Calculated properties

compound, space group, case, method, calculated band gap [eV], experiment
ordered TiReS1.5Te2.5, P3m1, -, rVV10, 0.0, -
BeAu2F4, I-42m, -, OFR2, 0.0, -
SrSbAsO6, P-31m, -, hybrid DFT (HSE06), 4.7, -
NbMo3Co3, P-6m2, "ε_[11-20] = -2.25%, uniaxial", DFT (PBEsol), 0.0, -
ordered CaHf0.5Ti0.5O3, I4/m, at 3 GPa, hybrid DFT (HSE06), 4.7, -
BaGe3Te4, Pm, -0.75% (100) biaxial strain, hybrid DFT (HSE06), 0.8, -
Pb2CrWO6, Fm-3m, -, rMS-RPBEl, 0.0, -
ScAg3As2O8, C2/m, +0.8% biaxial strain in the (100) plane, MS2, 1.1, -
ordered AlP0.25As0.25Sb0.5, Amm2, at 1 GPa, B3PW91, 1.7, -
A15 V3Au, -, "ε_[001] = -1%, uniaxial", MS-PBEl, 0.0, "unstrained V3Au (A15, Pm-3n): band gap = 0 eV (a metal, no gap)"
Mo5Ge3, I4/mcm, "ε_[110] = -1.5%, uniaxial", HSEsol, 0.0, "unstrained Mo5Ge3 (I4/mcm): band gap = 0 eV (metallic, no gap)"
vacancy-ordered double perovskite Cs2PtCl6, -, "ε_[110] = -0.8%, uniaxial", evGW0@r2SCAN, 5.0, unstrained Cs2PtCl6 (Fm-3m): optical gap = 2.16 eV (powder)
V2InN, P63/mmc, on the lattice of Ti2InN, DFT (r2SCAN), 0.0, -
PdCu5P, P4/mmm, -, revTPSS, 0.0, -
La2ZnPtO6, R-3, -, evGW0@PBEsol, 3.5, -
Ru6Cd5P, Immm, at 5 GPa, BEEF-vdW, 0.0, -